DFT results

At the r2SCAN level, NbPt6Ga in P4/mmm shows an average volume per atom of 15 Å^3/atom.
According to spin-polarised G0W0 from HSE06, ZnVAs₂S₆ in C2, #5 has an onset of empty d states above EC in HSE06-based G0W0 of 2.74 eV.
At the diffusion Monte Carlo on cohesion (with LDA's fixed nodes) level, BaY₂Si₂O₇F₂ in P1̄, #2 shows an atomisation energy per atom calculated with diffusion QMC of 6.62 eV/atom.
At the r²SCAN+rVV10 level, Rb2LiNbS4 in Fddd shows a theoretical energy gap of 2.6 eV.
At the HSE06 level, Gd4SnSe3 in I4/mmm shows an E_f of -1.7 eV/atom.
According to r2SCAN, the TiNiSi-type MnCoSi (101) surface has a work function Φ of 4.4 eV.
At the r2SCAN level, the antiperovskite Mn₃ZnN (100) surface in Pm3̄m, #221 shows a surface energy σ of 1.3 J m⁻².
According to r2SCAN, NbFeSi in Pnma has a maximum on-site magnetic moment of 2.35 Bohr magnetons, a saturation magnetisation μ_0M_s of 0.00 T, an absolute DOS spin polarization at EF of 0.00 % and an E(lowest non-FM order) − E(FM) of -66 meV per magnetic atom.
According to r2SCAN, hafnium lead carbide in P6₃/mmc, #194 has an average volume per atom of 18 Å^3/atom.
According to HSE06 fit to orders, caesium ruthenate in Pnma, #62 (transition: Néel) has a Weiss temperature θ from exchange constants fitted to HSE06 spin-configuration energies of -6 K.
At the r2SCAN level, fcc cobalt metal (no spin) shows a mass per unit volume of 9.88 g/cm3, a crystal binding energy relative to isolated atoms of 4.20 eV/atom and a total DOS at the Fermi energy of 1.854 per eV per atom. When Co (fcc, Fm-3m) is measured, the cohesive energy is 440 kJ/mol (heat of atomization at 298 K). When Co (β, fcc (A1), Fm-3m) is measured, the density is 8.7 g/cm³ (291 K).
At the r2SCAN level, YRhTe in F4̄3m, #216 shows a net magnetization of 0.0 Bohr magnetons per atom.
According to r2SCAN, spinel CdCr2Se4 in Fd-3m has a G of 28 GPa and an E-modulus of 75 GPa.
According to r2SCAN, the π-gadolinium orthoborate (311̄) surface in C2/c, #15 has a surface energy σ of 0.9 J m⁻².
According to r²SCAN with independent particles and G0W0's gap, at long wavelengths, InAlO₃ in P6₃/mmc, #194 (gap: G0W0, wavelength: 589, thickness: 500) has a zero-frequency IPA refractive index n(0) of 1.80 and a long-wavelength birefringence in the independent-particle approximation of 0.043.
At the r2SCAN level, Mn₃SnC in Pm3̄m, #221 shows a maximum on-site magnetic moment of 3.04 Bohr magnetons, a saturation magnetisation μ_0M_s of 0.00 T, an absolute DOS spin polarization at EF of 0.00 % and an E(lowest non-FM order) − E(FM) of -86 meV per magnetic atom. When Mn3SnC (Pm-3m) is measured, the ordered moment is 2.4 μB (cubic antiperovskite, powder, for Mn, neutron diffraction) and the saturation moment per atom is 0.42 μB (perovskite, ferromagnetic, per Mn atom).
At the r²SCAN+U level, Fe₂₃O₂₅ in P1̄, #2 shows an E_f of -1.5 eV/atom.
At the r2SCAN level, Co2B in I4/mcm shows a mass per unit volume of 8.29 g/cm3, an energy relative to competing phases of 9 meV per atom, a crystal binding energy relative to isolated atoms of 5.40 eV/atom and a total DOS at the Fermi energy of 0.41 per eV per atom. When it is measured, the density is 8100 kg/m³.
At the r2SCAN level, Hf₃Zr₂Ni₂ in C2/m, #12 shows a B0 of 124 GPa.
At the r2SCAN level, magnesium metasilicate in P1̄, #2 shows a B0 of 100 GPa. As measured, MgSiO3 (bridgmanite, Pnma) has a bulk modulus of 246.4 GPa (adiabatic).
According to r2SCAN, the ThSc₂ (101̄1) surface in R3̄m, #166 has a surface energy σ of 1.1 J m⁻².
At the r2SCAN level, AgZnGaTe3 in Cm shows a B0 of 47 GPa.
At the G0W0 with the Bethe-Salpeter equation (from r²SCAN) level, CaGeO3 wollastonite in P-1 shows a lowest G₀W₀-BSE excitation energy at Q = 0 of 5.90 eV and a theoretical Eb of the optical-gap exciton of 0.84 eV.
According to r2SCAN, ordered Cs₀.₇₅Li₀.₂₅Pb in Cmcm, #63 has an E_f of -0.4 eV/atom.